Computed values

Crystal & Space group & Case & Theory & Remark & Result & lab value \\
\hline
hexagonal close-packed ruthenium metal & - & neutral vacancy, 36-atom cell, from the pure elements & DFT (PBEsol) & - & E_form 3.06 eV & - \\
O1-cobalt(IV) oxide & P-3m1, #164 & two-dimensional (2D) nanosheet, 1 layer & rev-vdW-DF2 & - & E_vac − EF 7.95 eV & - \\
orthorhombic palladium monosilicide & - & (0 1 0) face, 8.6 Å film & DFT (PBE) & doubtful: it includes the strain energy of another functional's geometry & surface energy γ 1.39 J m⁻² & - \\
GeSb2Se4 & - & Cl substituting for Se (next to 3 Ge) in a sheet, 1 in 16 & DFT (PBEsol) & doubtful & E_vac − EF 5.04 eV & - \\
ordered GaTe0.5Se0.5 & R3m, #160 & two-dimensional (2D) nanosheet, 2 layers & PBE0@PBE & - & computed band gap 2.25 eV & GaTe0.5Se0.5 (alloy, monoclinic, C2/m): band gap = 1.8 eV (nanostructure, photoluminescence) \\
ordered Zr5Al0.5Ga0.5Sn3 & P-31m, #162 & - & DFT (r2SCAN) & - & density of states N(E) averaged over approximately EF ± 0.4 eV 0.571 states/eV per atom; enthalpy of mixing ΔH_mix from the P63/mcm end members Zr5AlSn3 and Zr5GaSn3 0.922 meV/atom & - \\
CoNi4Si5 & Cmmm, #65 & - & DFT (PBEsol) & - & mass per unit volume 6.640 g/cm³; mean distance to the closest neighbouring atom 2.395 angstrom; lattice parameter a 3.949 angstrom; b-axis length 19.82 angstrom; c 2.774 angstrom; mean separation ⟨d⟩ between silicon and its 8 closest neighbors 2.416 angstrom & - \\
orthorhombic dinickel germanide & - & (0 1 0) face, 3.8 Å film & DFT (PBEsol) & - & mean distance to the closest neighbouring atom 2.390 angstrom; film thickness measured between the outermost atomic centers 2.195 angstrom; shortest interatomic distance 2.353 angstrom & - \\
platinum ditelluride & - & Bi replacing Pt in a sheet, 1 in 12 & hybrid DFT (HSE06) & - & computed largest gap near EF 0.740 eV; computed E_gap (HOMO-LUMO) 0.329 eV; net spin magnetisation per cell 1 Bohr magnetons; highest spin moment of any atom 0.089 Bohr magnetons & - \\
zinc-blende GaN & F-43m & (110) surface, 9.5 Å film & DFT (PBEsol) & - & ionization potential 5.83 eV & GaN (P63mc): ionisation energy = 7.5 eV (p-type; sum of electron affinity and band gap) \\
ordered Nb0.5Ta0.5TiSi2 & Pmmm, #47 & neutral vacancy on the Ta sublattice, 32-atom cell & DFT (r2SCAN) & - & density of states N(E) averaged over approximately EF ± 0.4 eV 0.493 states/eV per atom & - \\
BZO & I4/mcm, #140 & (1 0 0) face, 11.9 Å film & DFT (PBEsol) & - & electron affinity (EA) 2.47 eV & - \\